DFT results

When rhombohedral KNbO3 in R3m (-1% biaxial strain in the (0001) plane) is calculated with DFT (PBEsol), the volume is 12.7 Å³/atom. Measurements on unstrained KNbO3 (P4mm) find a volume of 12.98 Å³/atom (diffraction).
We ran HSE06 hybrid DFT on AuSnSb in P3m1, No. 156 (at 6 GPa) and found that its volume is 23.1 Å³/atom.
When Ag$_2$HgBr$_2$I$_2$ in P1, No. 1 is calculated with AM05, the volume is 34.9 Å³/atom.
We ran DFT-LDA on SrO$_2$ in Immm, No. 71 (-1% uniaxial strain along [100]) and found that its volume is 14.4 Å³/atom. Measurements on unstrained SrO2 (I4/mmm) find a volume of 13.76 Å³/atom (diffraction).
When GaAl3N2P2 in P3m1 (+3% biaxial strain in the (0001) plane) is calculated with DFT (PBEsol), the volume is 15.9 Å³/atom.
We ran SOGGA on LiAuGe$_2$ in P$\bar{6}$m2, No. 187 and found that its volume is 30.8 Å³/atom.
When Ta$_4$N$_3$ in I4/mmm, No. 139 (+0.8% uniaxial strain along [001]) is calculated with HSE06 hybrid DFT, the volume is 11.7 Å³/atom.
We ran PBEsol+U on D03 Mg$_3$Nd and found that its volume is 26.5 Å³/atom. When it is measured, the volume is 25.23 Å³/atom (diffraction).
When SiTeS4 in P2/m is calculated with PET-MAD-S 1.6+D3(BJ) (machine-learned potential), the volume is 21.3 Å³/atom.
We ran HSE06 hybrid DFT on GaBNP in Pmc2$_1$, No. 26 and found that its volume is 11.7 Å³/atom.
We ran r2SCAN+rVV10 on Ga$_2$AlB$_2$N$_5$ in Imm2, No. 44 and found that its volume is 8.8 Å³/atom.
We ran MACE-MPA-0 (machine-learned potential) on ordered Ti$_{0.5}$Zr$_{0.5}$Mo$_2$ in F$\bar{4}$3m, No. 216 and found that its volume is 17.6 Å³/atom.
We ran r2SCAN+SOC on NbPt$_3$ in Pm$\bar{3}$m, No. 221 (+0.5% biaxial strain in the (001) plane) and found that its volume is 15.7 Å³/atom. In the lab, unstrained NbPt3 (P21/m) shows a volume of 15.35 Å³/atom (diffraction).
We ran DFT (PBEsol) on cubic Rb$_2$TeBr$_6$ and found that its volume is 34.2 Å³/atom.
We ran r2SCAN meta-GGA on Fe2Cu3 in I4/mmm and found that its volume is 11.7 Å³/atom.
When Rb$_3$Cl$_2$Br in P$\bar{3}$m1, No. 164 is calculated with DFT (PBEsol), the volume is 36.6 Å³/atom.